Calculated properties

low-cristobalite AlPO₄ (C222₁) was studied in HSE06@PBE, where its calculated smallest direct gap equals 7.491 eV. Al₂PBr (P6̄m2) (pressure: 8 GPa) was studied in rev-vdW-DF2, where its lattice constant a equals 3.580 Å, its lattice constant c equals 15.68 Å, its density equals 3.145 g/cm³, its mean distance to the nearest neighbour equals 2.366 Å, its shortest distance from Br to its first shell of neighbours equals 2.373 Å and its longest distance from Br to its first shell of neighbours equals 2.373 Å. BaPbSn2O6 (Pmm2) was studied in DFT-PBEsol, where its energy of formation equals -1.9 eV per atom. SnTiSr₂O₆ (I4/m) was studied in DFT-PBE, where its calculated smallest direct gap equals 3.080 eV. BaTiO2S (Pmm2) (-2.4% biaxial strain in the (010) plane, other dimensions held) was studied in DFT-PBEsol, where its energy relative to the unstrained cell equals 13.77 meV/atom and its mean in-plane stress, positive in tension equals -5.581 GPa. Within rVV10, AlB₂As₃ (P3m1) (remark: doubtful: the average over energy may be far from the value at the Fermi level itself, and can even change the other way) is found to have a density of states within about 0.4 eV of the Fermi level of 0.234 states/eV per atom. Measurements on unstrained Sb2Te3 (R-3m) find a = 4.269, c = 30.479 Å (powder, 300 K, XRD Rietveld refinement). Measurements on unstrained Sb2Te3 (rhombohedral, R-3m) find a density of 6.5 g/cm³. Sb₂Te₃ (R3̄m) (-0.5% isotropic strain within the (0001) plane) was studied in PBE+D3(BJ), where its lattice constant a equals 4.253 Å, its lattice constant c equals 29.98 Å, its density equals 6.644 g/cm³, its mean distance to the nearest neighbour equals 3.030 Å, its shortest distance from Te to its first shell of neighbours equals 3.001 Å and its longest distance from Te to its first shell of neighbours equals 3.146 Å. Within MACE-MPA-0+D3(BJ) (machine-learned potential), Mg4GeSnO8 (P2/m) is found to have a volume of 11 Å³ per atom. Sn₃Mg₂S₄Se (Imm2) (in the Mg₂Pb₃S₄Se lattice) was studied in DFT-PBEsol (remark: doubtful: the gap is so narrow that the bands may be crossed or inverted), where its calculated smallest direct gap equals 0.341 eV. Measurements on PbCsCl3 (Pm-3m) find a bulk modulus of 20.5 GPa (cubic perovskite, single crystal, 323 K, adiabatic, Hill average from single-crystal elastic constants, ultrasonic pulse). cubic PbCsCl₃ (Pm3̄m) was studied in PET-OMAD-S+D3(BJ) (machine-learned potential), where its bulk modulus equals 26 GPa. Within DFT (LDA), CSi3 (R-3m) (remark: doubtful: differences from other cells or methods may come from unequal k-meshes, smearings or other settings) is found to have a lowest optical phonon at the zone centre (negative if imaginary) of -70.58 cm⁻¹. SnSe2O6 (Pa-3) (+1.5% uniaxial strain along [001], other dimensions held) was studied in DFT-r2SCAN, where its mean distance to the nearest neighbour equals 1.751 Å, its shortest distance from O to its first shell of neighbours equals 1.713 Å and its longest distance from O to its first shell of neighbours equals 1.714 Å. Within DFT-PBE, Al₂TaTi (P3m1) (+1.2% isotropic strain within the (0001) plane) is found to have a lattice constant a of 2.976 Å, a lattice constant c of 27.33 Å, a density of 6.723 g/cm³, a mean distance to the nearest neighbour of 2.836 Å, a shortest distance from Al to its first shell of neighbours of 2.806 Å and a longest distance from Al to its first shell of neighbours of 2.976 Å. Experimentally, unstrained SiO2 (P41212) has a volume of 14.40 Å³/atom (338 K, diffraction). Within DFT-PBE, α-cristobalite SiO₂ (-2% uniaxial deformation along [110]) is found to have a volume of 15 Å³ per atom. MoWSSe₃ (P3m1) was studied in GFN1-xTB (tight binding), where its hole mass (harmonic mean over directions) equals 0.835 m_e. When HfO2 (P21/c) is measured, the volume is 11.53 Å³/atom (diffraction). Within revPBE, ferroelectric orthorhombic HfO₂ is found to have a volume of 11 Å³ per atom.